Within r²SCAN with HSE06 band edges, a Fe_Mg center in Mg₄Sb₂O₉ [P3̄c1] (defect at 4d (1/3, 2/3, 0.31), optimal synthesis conditions for its formation) is found to have a formation energy with Fermi level in mid gap of -0.12 eV.

Within r²SCAN+U+rVV10, CoS2O6F2 [P-3] (at 300 K) is found to have a lattice thermal conductivity of 2.5 W/(m K), an isotopically pure lattice thermal conductivity of 2.5 W/(m K), a lattice thermal diffusivity of 1.2 mm²/s and a heat capacity weighted anharmonic linewidth percent of frequency of 2.4.

Within r2SCAN, CaAgVO4 [Pnma] (at 300 K) is found to have a median free path (heat carriers) of 3.6 nm and a median lifetime (heat carriers) of 2.0 ps.

Within r²SCAN+SOC, Lu₂CoB₆ [Pbam] is found to have an orbital moments (spins along a, Co) of 0.053 μB.

Within r²SCAN+SOC, TlCrSnCl₆ [P312] is found to have a magnetic anisotropy constant of 0.0029 MJ/m³ and a magnetic anisotropy energy of 0.0047 meV per magnetic atom.

Within r2SCAN, Ti₂CrCoIr₂Ga₂ [P4̄m2] is found to have a field gradient Vzz (Co) of -0.18 ×10²¹ V/m².

A Ca_Y center in Gd2S3-type Y₂O₃ [Pnma] (Wyckoff position 4c at (0.18, 0.25, 0.2), growth conditions giving the defect its lowest formation energy) was studied in r²SCAN with HSE06 band edges, where its formation energy with Fermi level at valence band top (charge 0) equals 1.26 eV and its formation energy with Fermi level at valence band top (charge -1) equals 2.12 eV.

K2RhCl6 [Fm-3m] was studied in HSE06, where its theoretical band gap equals 1.10 eV.

α-Sr₃(PO₄)₂ [R3̄m] (at T = 300 K) was studied in r2SCAN, where its lattice thermal conductivity within one 100 nm grain (a) equals 1.7 W/(m K) and its lattice thermal conductivity within one 100 nm grain (b) equals 1.7 W/(m K).

Within r²SCAN0, α-TiAu is found to have a formation energy of -0.42 eV/atom.

amorphous Co80Zr20 was studied in r2SCAN (remark: a learned potential made the glass; the density missed its lab check), where its Young's modulus equals 117.677 GPa, its mean coordination by solid-angle shells equals 12.540 and its mean bond length by solid-angle shells equals 2.655 Å.

Holes in Lu2Ge2O7 [C2/m] was studied in HSE06+SOC, where its Seebeck coefficient at 600 K (doping 1e+18 per cm³) equals 797 μV/K, its Seebeck coefficient at 600 K (doping 1e+19 per cm³) equals 598 μV/K, its Seebeck coefficient at 600 K (doping 1e+20 per cm³) equals 401 μV/K and its Seebeck coefficient at 600 K (doping 1e+21 per cm³) equals 208 μV/K.

The 193Ir Mössbauer spectrum of Ir₂ZnIn₄ [R3̄m] was studied in r2SCAN, where its quadrupole splitting (Ir) equals -0.81 mm/s, its field gradient Vzz (Ir) equals -5.26 ×10²¹ V/m² and its field gradient's asymmetry (Ir) equals 0.00.

Measurements on EuAgAs (P63/mmc) find a Curie-Weiss temperature of 8.7 K (roughly, along c, from the magnetic susceptibility, on a single crystal). EuAgAs [P63/mmc] was studied in r²SCAN+U, where its Curie Weiss temperature equals -3.6 K.

Sr(N₃)₂ [Fddd] (at T = 300 K) was studied in r2SCAN, where its lattice thermal conductivity (a) equals 2.7 W/(m K), its lattice thermal conductivity (b) equals 3.0 W/(m K) and its lattice thermal conductivity (c) equals 1.9 W/(m K).

Within r2SCAN, Y₃MgAgAu₂Ga₂ [Amm2] is found to have a field gradient Vzz (Au) of 22.3 ×10²¹ V/m², a field gradient's asymmetry (Au) of 0.35, a quadrupole coupling size (Au) of 295 MHz and a highest NQR line (Au) of 150 MHz.

Ti₂Co₂Ir₂ZnIn [P4̄m2] was studied in r²SCAN+SOC, where its orbital moments (spins along c, Co) equals 0.039 μB, its orbital moments (spins along c, Ir) equals 0.024 μB, its orbital moments (spins along a, Co) equals 0.044 μB and its orbital moments (spins along a, Ir) equals 0.018 μB.

Within r²SCAN+SOC, Co₂NiGe [I4/mmm] is found to have a magnetic anisotropy constant of -0.096 MJ/m³ and a magnetic anisotropy energy of -0.0091 meV per magnetic atom.

MgCdSi₂As₄ [I4̄] was studied in r2SCAN, where its electron polaron mass equals 0.29 m_e and its hole polaron mass equals 0.35 m_e.

Interstitial Ba in Ba3Ti2O7 [Fmm2] (in the growth that favours it most) was studied in r²SCAN with HSE06 band edges (remark: further charges may be stable), where its formation energy with Fermi level at valence band top (charge +2) equals -1.66 eV.

Ba₃Si₂As₄ [C2/c] was studied in r²SCAN+SOC (remark: The undoped crystal's own electrons and holes change the coefficient by 10 μV/K or more up to 10¹⁹ per cm³ at 900 K, and the second set's often at heavier doping and lower temperature too. Those values hang on the gap, and on giving electrons and holes the same relaxation time. r2SCAN usually makes a gap too narrow. HSE06 gives these bands a gap of 1.32 eV), where its undoped Seebeck coefficient (third, 600 K) equals 47 μV/K and its undoped Seebeck coefficient (third, 900 K) equals -95 μV/K.

Mn2Co4GaAl [P4/mmm] was studied in r²SCAN+SOC, where its orbital moments (spins along c, Co) equals 0.013 μB, its orbital moments (spins along c, Ga) equals 0.002 μB, its orbital moments (spins along a, Co) equals 0.013 μB and its orbital moments (spins along a, Ga) equals 0.002 μB.

Ta₂PdPt [Cmmm] was studied in r2SCAN, where its field gradient Vzz (Pt) equals -16.5 ×10²¹ V/m² and its field gradient's asymmetry (Pt) equals 0.06.

Within r²SCAN+rVV10 and r²SCAN, GaGeAsSe [P3m1] is found to have a hole polaron mass of 0.29 m_e.